Compound; Space group; System; Method; Result; observed
CaCdHf2O6; Pmc2_1; -; HSE06 hybrid DFT; calculated smallest direct band-gap energy Eg,dir 4.89 eV; -
Mg2SiS2O6F8; C2/m; -; r2SCAN+rVV10; E_form -2.62 eV per atom; -
Mg2Nb3N5; C2/m; -; r2SCAN meta-GGA; "shear modulus of elasticity 170 GPa; Young's modulus of elasticity 418 GPa"; -
Zr3Mo2Ga3B; P6_3/mcm; -; DFT (PBEsol); E_form -0.57 eV per atom; -
stannic sulfide; Fd-3m; -; r2SCAN+rVV10; E_form -0.52 eV per atom; SnS2 (P-3m1): formation enthalpy = -153.6 kJ/mol, or -0.5307 eV/atom (298 K)
Sr3Ag2As3; C2/c; -; r2SCAN meta-GGA; "shear modulus of elasticity 27 GPa; Young's modulus of elasticity 69 GPa"; -
BiCu2O4; I4_1/a; -; DFT (PBEsol); B0 148 GPa; -
CaAuAlF10; P3; -; r2SCAN+rVV10; mean atomic volume 16.8 Å³/atom; -
ZnSn(BO3)2; R-3; -; r2SCAN meta-GGA; E_form -2.19 eV per atom; -
Li2ZnGaAlS5; C2; point defect P_S; r2SCAN+rVV10, against HSE06's band edges; "acceptor charge transition level referenced to the VBM 1.10 eV; ionisation energy of the defect's deepest level with respect to the closer band edge 1.10 eV; acceptor-related photoluminescence band maximum ħω_max 2.66 eV; classical capture barrier 4.64 eV"; -
Mg2V4B10F; C2/m; -; r2SCAN meta-GGA; "maximum atomic magnetic moment μ_max 0.69 μB; saturation magnetisation μ_0M_s 0.00 T; absolute value of the spin polarization at EF 0.00 %; magnetic energy difference ΔE = E_other − EFM (lowest-energy other order) -23 meV per magnetic atom"; -
β-indium sesquiselenide; R-3m; -; r2SCAN+rVV10; "shear modulus of elasticity 21 GPa; Young's modulus of elasticity 53 GPa"; -
RbGa3O5; Pbcm; -; HSE06 hybrid DFT; "calculated smallest direct band-gap energy Eg,dir 4.35 eV; calculated energy gap including spin-orbit interaction 4.35 eV"; -
tungsten tetraboride(10-17); R-3m; -; r2SCAN+rVV10; surface energy 3.03 J m-2; -
Ni3Ga3Pb; P-3m1; -; r2SCAN meta-GGA; total magnetic moment per atom 0.00 μB per atom; -
Cs2Mg25H52; P1; -; r2SCAN+rVV10; mean atomic volume 11.3 Å³/atom; -
TiAu; P4/mmm; -; r2SCAN meta-GGA; "maximum atomic magnetic moment μ_max 0.80 μB; saturation magnetisation μ_0M_s 0.00 T; absolute value of the spin polarization at EF 0.00 %; magnetic energy difference ΔE = E_other − EFM (lowest-energy other order) -7.9 meV per magnetic atom"; TiAu (orthorhombic Pmma): ordered moment = 0.15 μB (for Ti, neutron diffraction)
CaHgO2; R-3m; -; HSE06 hybrid DFT; calculated Eg 3.90 eV; -
Th4Os3; I-43d; -; r2SCAN meta-GGA; "crystal density 14.37 g/cm3; energy above the convex hull of competing phases 52 meV/atom; cohesive energy Ec 7.18 eV per atom; N(EF) 0.21 per eV per atom"; -
Ba3Pb6Te2Se7; P-31m; -; DD-r2SCANH with spin-orbit coupling; smallest vertical gap relative to the band gap Eg, both from DD-r2SCANH 0.00 eV; -
CsY3Te4(01-18); R-3m; -; DFT (PBEsol); work function φ 2.90 eV; -
TaSe2; P-62c; -; r2SCAN+rVV10; E_form -0.92 eV per atom; -
Heusler Co2FeGe; Fm-3m; (211) surface; r2SCAN meta-GGA; work function φ 4.28 eV; -
MnNiAs; P-62m; -; r2SCAN meta-GGA; "maximum atomic magnetic moment μ_max 3.80 μB; saturation magnetisation μ_0M_s 0.00 T; absolute value of the spin polarization at EF 0.00 %; magnetic energy difference ΔE = E_other − EFM (lowest-energy other order) -23 meV per magnetic atom"; -